{"formula": "Hf3SSe3Te2", "sg": "Cm", "case": "-1.5% uniaxial strain along [010]", "xc": "DFT-HSE06", "remark": "doubtful", "calculated smallest direct gap [eV]": 0.447}
{"formula": "Li6UO6", "sg": "R-3m", "case": "uniaxial strain ε = +3% along [1-100]", "xc": "DFT-r2SCAN", "volume [Å³/atom]": 11.6, "lab value": "unstrained Li6UO6 (R-3m): volume = 11.35 Å³/atom (diffraction)"}
{"formula": "SrCuSeF", "sg": "P4/nmm", "case": "(001) plane strained biaxially by +0.75%", "xc": "RS-DDH", "onset of strong absorption (10 per μm) [eV]": 3.568, "reflectance at 589 nm [%]": 16.94, "refractive index at 589 nm": 2.399, "extinction coefficient at 589 nm": 0.000, "refractive index at 193 nm": 2.157, "extinction coefficient at 193 nm": 1.212}
{"formula": "CoPd4In3", "sg": "P2/m", "case": "(001) plane strained biaxially by -0.8%", "xc": "PBEsol+DMFT", "largest lasting moment of a d shell in the paramagnet [μB]": 1.470, "largest instantaneous moment of a d shell [μB]": 1.768, "mass enhancement of the quasiparticles": 4.467}